{"formula": "manganese selenide (MnSe)", "sg": "R-3m, rhombohedral", "case": "-1.5% isotropic strain within the (0001) plane", "xc": "PBEsol", "volume per atom [Å³/atom]": 18.3, "measured": "unstrained MnSe (P63mc): volume 24.70 Å³/atom (diffraction)"}
{"formula": "strontium aluminum zirconium oxide (SrAl2ZrO6)", "sg": "Imm2, orthorhombic", "xc": "MACE-MPA-0 (machine-learned potential)", "volume per atom [Å³/atom]": 10.7}
{"formula": "strontium aluminum tantalum oxide (Sr2AlTaO6)", "sg": "P4/mmm, tetragonal", "case": "at p = 8 GPa", "xc": "PBEsol", "volume per atom [Å³/atom]": 11.5}
{"formula": "scandium gallium aluminum oxide (ScGa2AlO6)", "sg": "R3, rhombohedral", "case": "-2.25% isotropic strain within the (0001) plane", "xc": "PBEsol", "volume per atom [Å³/atom]": 9.6}
{"formula": "titanium niobium oxide (TiNbO4)", "sg": "I-4m2, tetragonal", "case": "+2.4% isotropic strain within the (001) plane", "xc": "MACE-MPA-0 (machine-learned potential)", "volume per atom [Å³/atom]": 12.8}
{"formula": "zinc tin nitride (ZnSnN2)", "sg": "Ima2, orthorhombic", "xc": "PET-OMat-S+D3(BJ) (machine-learned potential)", "volume per atom [Å³/atom]": 13.6}
{"formula": "In2SSe2", "sg": "P3m1", "case": "at 1.5 GPa", "xc": "r2SCAN+D4", "volume per atom [Å³/atom]": 24.0}
{"formula": "CdO", "sg": "P4/nmm", "xc": "PBE+D3(BJ)", "volume per atom [Å³/atom]": 13.9, "measured": "CdO (Fm-3m): volume 12.94 Å³/atom (diffraction)"}
{"formula": "stannite-type Cu2CdSnSe4", "case": "+3% isotropic strain within the (001) plane", "xc": "PBE", "volume per atom [Å³/atom]": 25.8, "measured": "unstrained Cu2CdSnSe4 (I-42m): volume 24.26 Å³/atom (diffraction)"}
{"formula": "columbite MgNb2O6", "xc": "PBEsol", "volume per atom [Å³/atom]": 11.3, "measured": "volume 11.31 Å³/atom (diffraction)"}
{"formula": "fcc Ir", "sg": "Fm-3m", "xc": "r²SCAN", "volume per atom [Å³/atom]": 14.3, "measured": "volume 14.15 Å³/atom (diffraction)"}
{"formula": "CaV2O6", "sg": "C2/m", "case": "-1% uniaxial strain along [001]", "xc": "PBEsol", "volume per atom [Å³/atom]": 14.5}
{"formula": "ordered InP0.2As0.8", "sg": "R3m, rhombohedral", "xc": "PBEsol", "volume per atom [Å³/atom]": 27.7}
{"formula": "lanthanum indium tin silicide (La4InSnSi4)", "sg": "P4/m, tetragonal", "case": "at p = 3 GPa", "xc": "PBE", "volume per atom [Å³/atom]": 24.4}
{"formula": "ordered Sn0.25Si0.75C", "sg": "P-43m, cubic", "case": "-1% uniaxial strain parallel to [111]", "xc": "PET-MAD-S 1.6 (machine-learned potential)", "volume per atom [Å³/atom]": 11.6}
{"formula": "CoAl intermetallic", "sg": "P-3m1, trigonal", "xc": "PBEsol", "volume per atom [Å³/atom]": 12.4}